Crystal; Space group; Case; Method; Remark; Result; observed
In(OH)3; R-3; -; rev-vdW-DF2; -; theoretical band gap 2.80 eV; In(OH)3 (Im-3): band gap = 5.17 eV
alpha-W; -; -; OFR2; -; "elastic constant C33 552 GPa; elastic constant C44 151 GPa; elastic constant C66 151 GPa"; C44 = 151 GPa (bcc, single crystal, 298 K)
portlandite Ca(OH)2; -; -; RPBE; -; theoretical least direct gap 3.89 eV; -
rhombohedral BiFeO3; -; -; BLYP; from a calculation that gave no moduli; "elastic constant C11 172 GPa; elastic constant C12 75.7 GPa; elastic constant C13 25.6 GPa; elastic constant C33 99.6 GPa"; C11 = 215 GPa (by acoustic pump-probe spectroscopy, on a single crystal)
trippkeite (CuAs2O4); -; -; BLYP; "it relaxed far from the starting structure; in its own antiferromagnetic order"; net moment 0.00 μB/atom; net moment = 0.15 μB/atom (at 1.85 K, by SQUID magnetometry, on randomly oriented crystals)
CuN3; I41/a; on the r2SCAN structure; LC-ωPBE; -; theoretical band gap 6.94 eV; band gap = 4.17 eV
MnPSe3; R-3; using the r2SCAN-rVV10 relaxed structure; r2SCAN with its own U and V; -; spin moment of Mn 4.59 μB; ordered moment = 3.6 μB (for Mn, 1.5 K, neutron powder diffraction)
Heusler Ru2MnSi; Fm-3m; -; revPBE; -; volume 13.1 Å³/atom; -
BaMnF4; Cmc21; -; AM05; -; "elastic constant C33 69.6 GPa; elastic constant C44 17.6 GPa; elastic constant C66 20.1 GPa"; -
tetragonal BiOI; -; -; BLYP; it relaxed far from the starting structure; theoretical band gap 1.33 eV; band gap = 1.86 eV
cubic perovskite RbMnF3; -; -; HSEsol; -; static permittivity 8.4; static permittivity = 7.1 (single crystal, infrared reflectivity at room temperature)
orthorhombic ZnSb; -; -; r2SCAN+rVV10; -; "isotropic shear modulus 35.9 GPa; isotropic Young's modulus 89.4 GPa; isotropic Poisson's ratio 0.246; elastic constant C11 104 GPa; elastic constant C12 34.7 GPa; elastic constant C13 35.2 GPa"; shear modulus = 32.2 GPa (at 300 K, from ultrasonic elastic constants), Young's modulus = 80.6 GPa (single crystal, 300 K, Hill average of ultrasonic elastic constants), Poisson's ratio = 0.253 (single crystal, 300 K, Hill average of ultrasonic elastic constants)
AsI3; R-3; using the r2SCAN-rVV10 relaxed structure; G0W0@r2SCAN; -; theoretical least direct gap 3.18 eV; -
K2CrO4; Pnma; -; revPBE; "it relaxed far from the starting structure; of the electrons alone, at long wavelengths"; "refractive index 1.56; birefringence 0.00287"; refractive index = 1.74 (orthorhombic, at 589 nm, 298 K, anisotropic crystal)
TlPbI3; Cmcm; -; r2SCANh; -; energy of formation -0.79 eV/atom; -
marcasite-type FeSe2; Pnnm; -; r2SCAN+D4; -; "lattice constant a 4.766 Å; lattice constant b 5.739 Å; lattice constant c 3.569 Å"; a = 4.804, b = 5.784, c = 3.586 Å (diffraction, on the paper's own axes)
Fe2MnGa; Fm-3m; -; vdW-DF2; -; lattice constant a 5.809 Å; -
ilmenite NiTiO3; -; -; rVV10; -; "lattice constant a 5.084 Å; lattice constant c 13.871 Å"; a = 5.03, c = 13.784 Å (295 K, powder X-ray diffraction)
rock-salt KCl; Fm-3m; -; GGA-PBE; -; electronic permittivity 2.28; electronic permittivity = 2.13 (rock-salt, square of optical refractive index)
Bi12GeO20; I23; -; BEEF-vdW; -; "elastic constant C33 102 GPa; elastic constant C44 21.5 GPa; elastic constant C66 21.5 GPa"; C44 = 25.52 GPa (single crystal)
tetragonal zircon BiVO4; I41/amd; -; r2SCAN+D3; -; bulk modulus 129 GPa; BiVO4 (C2/c): bulk modulus = 150 GPa
CaB3O3(OH)5·4H2O; P21/c; -; rVV10; -; "elastic constant C33 55.1 GPa; elastic constant C44 26.0 GPa; elastic constant C66 15.5 GPa"; -
L21 Co2FeGa; -; -; rev-vdW-DF2; -; volume 11.5 Å³/atom; volume = 11.80 Å³/atom (diffraction)
KEuGeS4; P21; -; vdW-DF2; -; spin moment of Eu 6.42 μB; -